Computed values

With PBE+D2, we obtain for antifluorite Li2Se (Fm-3m) an average volume per atom of 17.9 A^3/atom. As measured, Li2Se (Fm-3m) has a volume of 18.05 Å³/atom (diffraction).
With DFT-PBE, we obtain for hexagonal PdMoGe (No. 189) (+3% biaxial strain in the (10-10) plane) an average volume per atom of 15.9 A^3/atom.
With PET-MAD-S 1.6 (machine-learned potential), we obtain for cubic SnCu4Mg (No. 216) (at 16 GPa) an average volume per atom of 12.7 A^3/atom.
With PET-OMat-S (machine-learned potential), we obtain for orthorhombic CoLaSrO4 (No. 63) an average volume per atom of 13.0 A^3/atom.
Calculations on B2 TiZn (Pm-3m) with DFT-PBE yield an average volume per atom of 15.5 A^3/atom.
With PET-OMat-S+D3(BJ) (machine-learned potential), we obtain for tetradymite-type Sb2SeTe2 (+1.6% biaxial strain in the (0001) plane) an average volume per atom of 29.6 A^3/atom. Measurements on unstrained Sb2SeTe2 (R-3m) find a volume of 30.32 Å³/atom (302 K, diffraction).
Calculations on rhombohedral In3GaAs4 (No. 160) with DFT-PBE yield an average volume per atom of 28.1 A^3/atom.
Calculations on hcp Fe (No. 194) (+1% biaxial strain in the (0001) plane) with optB88-vdW yield an average volume per atom of 10.3 A^3/atom. Experimentally, unstrained Fe (Im-3m) has a volume of 11.70 Å³/atom (8 K, diffraction).
Calculations on rock-salt YS with SCAN yield an average volume per atom of 21.0 A^3/atom. When it is measured, the volume is 20.65 Å³/atom (diffraction).
Calculations on trigonal Al2PAs (No. 156) (-0.75% biaxial strain in the (0001) plane) with DFT-r2SCAN yield an average volume per atom of 21.4 A^3/atom.
With PET-OMat-S+D3(BJ) (machine-learned potential), we obtain for orthorhombic BAl3As4 (No. 38) an average volume per atom of 20.4 A^3/atom.
With DFT-r2SCAN, we obtain for 2H-CuAlO2 (P63/mmc) an average volume per atom of 9.9 A^3/atom. Measurements on CuAlO2 (P63/mmc) find a volume of 9.99 Å³/atom (diffraction).